DFT results

C10H9BrO5 in #2
functional: r2SCAN meta-GGA
r2SCAN band gap before spin-orbit correction: 2.85 eV

RbTlF4 in #57
functional: r2SCAN meta-GGA
r2SCAN band gap before spin-orbit correction: 3.36 eV

CHLiO2 in #15
functional: r2SCAN meta-GGA
r2SCAN band gap before spin-orbit correction: 5.59 eV

ZrTiO4 in P21212
functional: r2SCAN meta-GGA
r2SCAN band gap before spin-orbit correction: 3.16 eV
lab value: ZrTiO4 (alloy, Pbcn): band gap = 3.65 eV (diffuse reflectance at room temperature)